First-principles data

Crystal	Space group	System	lab value	Method	Remark	Result
NbV₄Si₃	I4/mcm, #140	-	-	PET-OMAD-S (machine-learned potential)	-	G_VRH 102.9 GPa; Young's modulus (Voigt–Reuss–Hill average) 260.4 GPa; C11 384.9 GPa; C12 96.35 GPa; C13 100.2 GPa; C33 309.3 GPa
CoNi4Si10	R-3m	-	-	SevenNet-0 (machine-learned potential)	-	G_VRH 20.21 GPa; Young's modulus (Voigt–Reuss–Hill average) 58.03 GPa; C11 183.7 GPa; C12 135.3 GPa; C13 129.8 GPa; C33 192.2 GPa
ZrNbCSi	R3m, #160	-	-	PET-OMat-S (machine-learned potential)	-	G_VRH 37.60 GPa; Young's modulus (Voigt–Reuss–Hill average) 104.4 GPa; C11 233.6 GPa; C12 105.0 GPa; C13 125.8 GPa; C33 224.6 GPa
SnGe	P6₃/mmc, #194	-	-	GFN1-xTB (tight binding)	doubtful: it relaxed to a cell whose proportions differ from the given one's by over 8%	G_VRH 33.97 GPa; Young's modulus (Voigt–Reuss–Hill average) 91.43 GPa; relative energy E_rel (reference: P3m1 structure) -199.0 meV atom⁻¹; Poisson's ratio from the Hill-averaged bulk and shear moduli 0.346; longitudinal sound velocity vl (polycrystalline) 4.413 km/s; speed of sound (shear waves, polycrystal) 2.143 km/s
La₂SbF₂Cl	P4mm, #99	lattice fixed to that of La₂AsF₂Cl	-	PET-MAD-S 1.6 (machine-learned potential)	-	G_VRH 30.14 GPa; Young's modulus (Voigt–Reuss–Hill average) 81.84 GPa; C11 138.0 GPa; C12 65.98 GPa; C13 84.10 GPa; C33 118.5 GPa
Hf₂Zr₃NbN₆	P3m1, #156	-	-	PET-OMat-S (machine-learned potential)	-	G_VRH 140.1 GPa; Young's modulus (Voigt–Reuss–Hill average) 353.5 GPa; C11 457.8 GPa; C12 144.0 GPa; C13 134.0 GPa; C33 482.5 GPa
Sr3ZnO4	Pm-3m	-	-	rigid-ion Morse (force field)	-	G_VRH 46.04 GPa; Young's modulus (Voigt–Reuss–Hill average) 116.3 GPa; C11 177.1 GPa; C12 34.03 GPa; C44 34.02 GPa; Poisson's ratio from the Hill-averaged bulk and shear moduli 0.263
La₂Ag₄MgIn	P4/mmm, #123	-	-	PET-MAD-S 1.6 (machine-learned potential)	-	G_VRH 5.77 GPa; Young's modulus (Voigt–Reuss–Hill average) 16.78 GPa; C11 67.14 GPa; C12 58.29 GPa; C13 56.46 GPa; C33 72.86 GPa
Fe3Co4PtPd4	Pmm2	-	-	SevenNet-0 (machine-learned potential)	-	G_VRH 49.31 GPa; Young's modulus (Voigt–Reuss–Hill average) 132.1 GPa; Poisson's ratio from the Hill-averaged bulk and shear moduli 0.339; longitudinal sound velocity vl (polycrystalline) 4.351 km/s; speed of sound (shear waves, polycrystal) 2.146 km/s; Debye temperature from elastic wave velocities 303.2 K
AgCuSc₂S₄	I-4, #82	-	-	MACE-MPA-0 (machine-learned potential)	-	G_VRH 10.22 GPa; Young's modulus (Voigt–Reuss–Hill average) 28.97 GPa; C11 64.14 GPa; C12 52.58 GPa; C13 57.16 GPa; C33 73.55 GPa
Ga₂SeS	P-6m2, #187	-	-	r2SCAN+D4	-	G_VRH 20.51 GPa; Young's modulus (Voigt–Reuss–Hill average) 50.91 GPa; C11 112.4 GPa; C12 29.14 GPa; C13 8.98 GPa
K₄SnO₄	P-43m, #215	-	-	GGA-PBEsol	-	G_VRH 3.01 GPa; Young's modulus (Voigt–Reuss–Hill average) 8.77 GPa; C11 45.11 GPa; C12 26.76 GPa; C44 1.10 GPa
Hg3S2Se	C2	-	-	PET-OMAD-S+D3(BJ) (machine-learned potential)	-	G_VRH 18.55 GPa; Young's modulus (Voigt–Reuss–Hill average) 48.27 GPa
rocksalt YAs	-	-	-	CHGNet 0.3.0 (machine-learned potential)	-	G_VRH 14.44 GPa; Young's modulus (Voigt–Reuss–Hill average) 40.38 GPa; C11 107.4 GPa; C12 45.62 GPa; C44 8.19 GPa; Poisson's ratio from the Hill-averaged bulk and shear moduli 0.398
YInN₂	P4/mmm, #123	lattice fixed to that of YScN₂	-	PET-OMat-S (machine-learned potential)	-	G_VRH 111.8 GPa; Young's modulus (Voigt–Reuss–Hill average) 279.6 GPa; C11 344.9 GPa; C12 107.8 GPa; C13 107.0 GPa; C33 346.4 GPa
1T-HfS₂	P-3m1, #164	-	-	rev-vdW-DF2	-	G_VRH 27.47 GPa; Young's modulus (Voigt–Reuss–Hill average) 66.63 GPa; C11 144.5 GPa; C12 27.05 GPa; C13 8.50 GPa
PtIrNi₂Si₄	Pm, #6	-	-	PET-OMat-S (machine-learned potential)	-	G_VRH 83.86 GPa; Young's modulus (Voigt–Reuss–Hill average) 217.5 GPa
GeSi₅C₆	P3m1, #156	-	-	GFN1-xTB (tight binding)	-	G_VRH 131.1 GPa; Young's modulus (Voigt–Reuss–Hill average) 322.1 GPa; C11 387.3 GPa; C12 121.7 GPa; C13 82.98 GPa
Cd₂Hg₃S₃Se₂	R3m, #160	-	-	Stillinger-Weber (force field)	-	G_VRH 27.53 GPa; Young's modulus (Voigt–Reuss–Hill average) 71.53 GPa; C11 97.63 GPa; C12 41.04 GPa; C13 38.40 GPa; C33 104.0 GPa
wurtzite GaSb	P63mc	-	GaSb (cubic, F-43m): Young's modulus 76 GPa (298 K); GaSb (zincblende, F-43m): shear modulus 35.4 GPa (isotropic polycrystal average)	PET-OMAD-S (machine-learned potential)	-	G_VRH 26.39 GPa; Young's modulus (Voigt–Reuss–Hill average) 66.85 GPa; C11 85.10 GPa; C12 34.03 GPa; C13 22.76 GPa; C33 99.85 GPa
SrCuSb	F-43m, #216	-	SrCuSb (P63/mmc): shear modulus 35 GPa (polycrystal, 99% dense, 295 K, sing-around ultrasonics), Young's modulus 85 GPa (polycrystal, 99% dense, 295 K, sing-around ultrasonics)	GGA-PBE	-	G_VRH 11.57 GPa; Young's modulus (Voigt–Reuss–Hill average) 32.03 GPa; C11 97.64 GPa; C12 20.08 GPa; C44 3.52 GPa; Poisson's ratio from the Hill-averaged bulk and shear moduli 0.384
FeMn₂	P-3m1, #164	-	-	MEAM (force field)	-	G_VRH 42.15 GPa; Young's modulus (Voigt–Reuss–Hill average) 115.5 GPa; C11 221.9 GPa; C12 117.3 GPa; C13 103.6 GPa; C33 236.8 GPa
MnNbBi₂	P-3m1, #164	-	-	PET-OMat-S (machine-learned potential)	-	G_VRH 24.15 GPa; Young's modulus (Voigt–Reuss–Hill average) 63.24 GPa; C11 63.91 GPa; C12 43.85 GPa; C13 51.08 GPa; C33 92.26 GPa
rocksalt InN	-	lattice fixed to that of ScN	-	GGA-PBE	-	G_VRH 141.1 GPa; Young's modulus (Voigt–Reuss–Hill average) 365.0 GPa; C11 500.1 GPa; C12 191.6 GPa; C44 132.9 GPa
rhombohedral KNbO3	R3m	-	-	PET-OMAD-S (machine-learned potential)	-	G_VRH 42.99 GPa; Young's modulus (Voigt–Reuss–Hill average) 115.5 GPa; C11 221.2 GPa; C12 89.92 GPa; C13 65.89 GPa; C33 223.6 GPa
TaVN₂	Amm2, #38	-	-	MACE-MPA-0 (machine-learned potential)	-	G_VRH 124.1 GPa; Young's modulus (Voigt–Reuss–Hill average) 326.8 GPa
Ta2Nb4S15	Cm	-	-	SevenNet-l3i5 (machine-learned potential)	-	G_VRH 18.83 GPa; Young's modulus (Voigt–Reuss–Hill average) 48.25 GPa; Poisson's ratio from the Hill-averaged bulk and shear moduli 0.281; longitudinal sound velocity vl (polycrystalline) 3.871 km/s; speed of sound (shear waves, polycrystal) 2.137 km/s; Debye temperature from elastic wave velocities 248.3 K
Gd₂O₃	P-4m2, #115	-	Gd2O3 (C2/m): shear modulus 58.8 GPa (polycrystal, room-temperature moduli extrapolated linearly to zero porosity); Gd2O3 (phase not stated): Young's modulus 124 GPa (ceramic, containing about 2% Tb, sintered at 1500 C)	r²SCAN	-	G_VRH 46.39 GPa; Young's modulus (Voigt–Reuss–Hill average) 122.4 GPa; C11 191.2 GPa; C12 99.04 GPa; C13 58.23 GPa; C33 201.6 GPa
Na₃PS₂Se₂	P2₁, #4	-	-	MACE-MPA-0 (machine-learned potential)	-	G_VRH 6.56 GPa; Young's modulus (Voigt–Reuss–Hill average) 17.77 GPa; maximum zone-centre phonon frequency ω_max of the modelled cell 486.0 cm^-1; E − E(Fmm2 ordering) -5.609 meV atom⁻¹
ZrTiS₄	P-3m1, #164	-	-	r2SCAN+D3(BJ)-ATM	-	G_VRH 26.81 GPa; Young's modulus (Voigt–Reuss–Hill average) 65.15 GPa; C11 145.9 GPa; C12 29.44 GPa; C13 8.16 GPa
TiSn₂S₆	P-3m1, #164	-	-	PET-OMat-S+D3(BJ) (machine-learned potential)	-	G_VRH 19.36 GPa; Young's modulus (Voigt–Reuss–Hill average) 49.51 GPa; C11 133.5 GPa; C12 39.58 GPa; C13 12.69 GPa; C33 30.60 GPa
perite (PbBiO₂Cl)	-	-	-	DFT-LDA	-	G_VRH 25.72 GPa; Young's modulus (Voigt–Reuss–Hill average) 67.82 GPa